At the DFT-PBEsol level, thortveitite (Sc2Si2O7) [C2/m] (+2% biaxial strain in the (001) plane) (remark: doubtful) shows a hole eff. mass (directional harmonic avg.) of 1.998 mₑ.
At the DFT-PBE level, ditantalum pentoxide (Ta2O5) [Pbam] shows a relative total energy (Pmmn phase taken as zero) of 56.73 meV atom⁻¹.
At the DFT-PBE level, ordered Ga0.5Al0.5N [P3m1] (+1% biaxial strain in the (0001) plane) shows a strain energy E_s of 2.817 meV atom⁻¹ and a mean in-plane stress (negative in compression) of 4.098 GPa.
At the HSE06@PBE level, ordered InSe0.75S0.25 [P3m1] (P3m1 order with 17% unlike pairs) shows a calculated electronic band gap of 1.00 eV.
According to DFT-PBEsol, IrNi3Ge2Si2 [I4mm] has a density of electronic states g(E) within roughly 0.2 eV on either side of the Fermi level of 0.236 states/eV per atom.
Experimentally, unstrained SrRuO3 (Pnma) has a band gap of 0 eV (a metal, no gap). According to DFT-PBE, tetragonal perovskite monostrontium ruthenate [I4/mcm] (-0.8% biaxial strain in the (001) plane) has a calculated electronic band gap of 0.00 eV.
According to r2SCAN+D3(BJ), ordered Sn0.5Ge0.25Si0.25O2 [P2/m] (-1% biaxial strain in the (001) plane) has a strain energy E_s of 2.296 meV atom⁻¹ and a mean in-plane stress (negative in compression) of -3.553 GPa.
At the SevenNet-l3i5 (machine-learned potential) level, ordered GeZr0.5Ti0.5O3 [P4mm] shows a volume per atom of 14.2 Å³/atom.
In experiments on unstrained FePd3 (Cu3Au type, Pm-3m), the saturation moment per atom is 1.06 μB (300 K). At the DFT-PBE level, L12 FePd3 (-1.2% biaxial strain in the (001) plane) shows a magnetic moment per atom of 1.06 μB/atom.
According to PET-OMat-S (machine-learned potential), PbSc2Si [Pmn21] has a formation enthalpy of -0.46 eV/atom.
At the RPBE level, BiIn2SbTe4 [C2/m] shows a calculated electronic band gap of 0.00 eV.
According to DFT-PBEsol, Na2PO8Cl [P3] (-1.5% uniaxial strain along [0001]) has a volume per atom of 26.0 Å³/atom.
At the PBE+D3(BJ) level, MgTiO3 [P4mm] (remark: doubtful) shows an effective mass of electrons of 1.02 mₑ.
In the lab, FeSi2 (Cmce) shows a formation enthalpy of -18.6 kcal/mol (298 K). According to DFT-PBE, CaF2-type iron disilicide has a formation enthalpy of -0.26 eV/atom.
At the DFT-PBE level, Li2MnV3O8 [R3m] (-1% uniaxial strain along [0001]) shows a volume per atom of 10.2 Å³/atom.
As measured, Zn3InGaO6 (amorphous) has an optical gap of 2.95 eV (298 K, nominal target composition, film Zn content differs, Tauc plot). At the HSE03 level, Zn3InGaO6 [R3m] shows a calculated electronic band gap of 2.57 eV.
According to DFT-PBE, InScAlN3 [P21] has an effective mass of electrons of 0.48 mₑ.
At the DFT-PBEsol level, ZrMnSn2 [Pmm2] (spins alternating (010) planes) shows a mass per unit volume of 7.926 g/cc and an average nearest-neighbor distance of 2.861 angstrom.
According to DFT-PBE, CuRu2Co [P-6m2] has a volume per atom of 12.8 Å³/atom.
Measurements on unstrained CdP2 (P43212) find a band gap of 2.02 eV (single crystal, 293 K). At the PBE0@PBE level, cadmium diphosphide (CdP2) [I4122] (+4.5% shear strain between [110] and [001]) shows a calculated minimum direct energy gap of 2.687 eV.
According to DFT-PBE, NaK5Se3 [P-62m] has a formation enthalpy of -0.93 eV/atom.
At the DFT-PBE level, Hf2LuNaO6 [Pmm2] (remark: doubtful: it includes the strain energy of another functional's geometry) shows a formation enthalpy of -3.19 eV/atom.
According to DFT-PBEsol, RhAgCd4 [I4/mmm] has a volume per atom of 21.3 Å³/atom.
At the DFT-PBEsol level, CuAl2Co5 [P3m1] shows a mass per unit volume of 7.518 g/cc, an average nearest-neighbor distance of 2.437 angstrom, an a of 2.584 angstrom, a unit-cell parameter c of 15.74 angstrom and an average Al-site bond length (12 nearest neighbors) of 2.533 angstrom.